Calculated properties

GeSi9 [R3m, No. 160] | r²SCAN+rVV10 | hole effective mass (harmonic mean over directions): 0.212 m_e
Mg2ZrSnS6 [R3, No. 146] | PET-OMat-S (machine-learned potential) | lowest zone-center optical phonon frequency (negative if imaginary): 70.94 1/cm
Ca4FeWO8 [Cmmm, No. 65] | PBE+U | cell parameter a: 5.603 Å | unit-cell edge length b: 11.97 Å | length of lattice vector c: 5.636 Å
InGa3Al4N8 [Cm] | r²SCAN | calculated smallest direct gap: 2.571 eV
rutile FeF2, [001] axis strained uniaxially by +0.5% | GGA-PBE | ⟨ε⊥⟩: -0.202 %
cubic BaF2 [Fm-3m] | PBE+D3 (remark: without LO-TO splitting) | highest phonon wavenumber at q = 0 (without LO–TO splitting): 242 1/cm [observed: highest zone-centre phonon = 240.9 cm⁻¹ (fluorite, single crystal, 300 K, Raman spectroscopy)]
CoCuC2 [Amm2, No. 38] | LDA (remark: doubtful: it includes the strain energy of another functional's geometry) | ΔEf: 0.8 eV/atom
CaH2GeO4 [I-42d] | SevenNet-l3i5 (machine-learned potential) | cell volume per atom: 11 Å^3/atom